Calculated properties

According to MACE-MPA-0+D3(BJ) (machine-learned potential), Sn2Ge3SiN8 in C2 (remark: without LO-TO splitting) has a highest zone-center phonon of 792 cm⁻¹.
According to GFN1-xTB (tight binding), rutile TiO2 in P42/mnm (remark: without LO-TO splitting) has a highest zone-center phonon of 668 cm⁻¹. Experiment gives it a highest zone-centre phonon of 826 cm⁻¹ (rutile, Raman).
At the r2SCAN meta-GGA level, SiZrN2 in P4/mmm (remark: without LO-TO splitting) shows a highest zone-center phonon of 522 cm⁻¹.
According to SevenNet-0 (machine-learned potential), ScTaO4 in P-4m2 (remark: without LO-TO splitting) has a highest zone-center phonon of 668 cm⁻¹.